Q: What does PET-OMat-S (machine-learned potential) give for Y2BiO2 [I4/mmm] (+1.5% uniaxial strain along [100]) (remark: without LO-TO splitting)?
A: The top zone-centre optical mode is 516 cm^-1.

Q: What does SevenNet-l3i5 (machine-learned potential) give for SrRh2B2N [I4/mmm] (at 10 GPa) (remark: without LO-TO splitting)?
A: The top zone-centre optical mode is 1159 cm^-1.

Task: estimate the r²SCAN result for γ-TiAl [P4/mmm] (+1.2% shear strain between [001] and [110]) (remark: without LO-TO splitting).
Answer: top zone-centre optical mode 316 cm^-1

Q: What does GGA-PBEsol give for NaLiCdO2 [P3m1] (-3% biaxial strain in the (11-20) plane) (remark: without LO-TO splitting)?
A: The top zone-centre optical mode is 502 cm^-1.

Q: What does rVV10 give for S [P3221] (+1.2% shear strain between [1-100] and [11-20]) (remark: without LO-TO splitting)?
A: The top zone-centre optical mode is 472 cm^-1.
Experiment gives unstrained S (Fddd) a highest zone-centre phonon of 477 cm⁻¹ (the highest of the modes with A_g symmetry, below 20 K, by vibrational spectroscopy).

Task: estimate the r2SCAN+rVV10 result for Pd2CuZn [P4mm] (remark: doubtful: it relaxed to a cell whose proportions differ from the given one's by over 8%; without LO-TO splitting).
Answer: top zone-centre optical mode 222 cm^-1

Task: estimate the MACE-MPA-0 (machine-learned potential) result for CsRbK2CuAs2 [R3m] (remark: without LO-TO splitting).
Answer: top zone-centre optical mode 304 cm^-1

Q: What does PET-OMAD-S (machine-learned potential) give for Y3InC [Pm-3m] (remark: without LO-TO splitting)?
A: The top zone-centre optical mode is 320 cm^-1.

Q: What does GGA-PBEsol give for In5AsSb4 [Cm] (remark: without LO-TO splitting)?
A: The top zone-centre optical mode is 204 cm^-1.

Q: What does GGA-PBEsol give for t-ZrO2 (at 20 GPa) (remark: without LO-TO splitting)?
A: The top zone-centre optical mode is 723 cm^-1.
Experiment gives ZrO2 (tetragonal, P42/nmc) at ambient pressure a highest zone-centre phonon of 648 cm⁻¹ (powder, Raman spectroscopy).

Task: estimate the GGA-PBEsol result for Ca3LaFe4C4 [I4mm] (-0.5% biaxial strain in the (100) plane) (remark: without LO-TO splitting).
Answer: top zone-centre optical mode 630 cm^-1

Q: What does r²SCAN give for NbPd2Zn3 [P4mm] (remark: without LO-TO splitting)?
A: The top zone-centre optical mode is 221 cm^-1.

Q: What does GGA-PBEsol give for AlB2-type VB2 [P6/mmm] (+4.5% shear strain between [0001] and [1-100]) (remark: without LO-TO splitting)?
A: The top zone-centre optical mode is 947 cm^-1.

Task: estimate the r²SCAN result for ordered LiIn0.5Al0.5SSe [P1] (remark: without LO-TO splitting).
Answer: top zone-centre optical mode 426 cm^-1

Q: What does PET-MAD-S 1.6 (machine-learned potential) give for cristobalite-type BAsO4 [I-4] (+1.2% biaxial strain in the (110) plane) (remark: without LO-TO splitting)?
A: The top zone-centre optical mode is 965 cm^-1.

Task: estimate the GGA-PBEsol result for Hf4CoAg [P4/mmm] (remark: without LO-TO splitting).
Answer: top zone-centre optical mode 178 cm^-1

Task: estimate the GGA-PBEsol result for RbCl2F [P4/mmm] (+1% uniaxial strain along [100], other dimensions held) (remark: without LO-TO splitting).
Answer: top zone-centre optical mode 441 cm^-1

Q: What does optPBE-vdW give for Hf3Pd [P4/mmm] (remark: without LO-TO splitting)?
A: The top zone-centre optical mode is 151 cm^-1.

Q: What does r²SCAN give for Co4Ni [Immm] (-1.2% biaxial strain in the (100) plane) (remark: without LO-TO splitting)?
A: The top zone-centre optical mode is 266 cm^-1.

Q: What does r²SCAN give for Co2FeSn [P4/mmm] (remark: without LO-TO splitting)?
A: The top zone-centre optical mode is 280 cm^-1.

Task: estimate the DFT-LDA result for PdCoO2 delafossite (remark: without LO-TO splitting).
Answer: top zone-centre optical mode 708 cm^-1
In the lab, it shows a highest zone-centre phonon of 730 cm⁻¹ (delafossite, single crystal).

Q: What does GGA-PBEsol give for ordered LiSn0.5Ge0.5SeS [Fmm2] (remark: without LO-TO splitting)?
A: The top zone-centre optical mode is 378 cm^-1.

Task: estimate the GGA-PBEsol result for hollandite TiO2 (remark: without LO-TO splitting).
Answer: top zone-centre optical mode 825 cm^-1
Measurements on TiO2 (rutile, P42/mnm) find a highest zone-centre phonon of 826 cm⁻¹ (Raman-active B2g mode).

Q: What does MACE-MPA-0 (machine-learned potential) give for Ti2Se3 [R-3c] (+1% biaxial strain in the (0001) plane, other dimensions held) (remark: without LO-TO splitting)?
A: The top zone-centre optical mode is 199 cm^-1.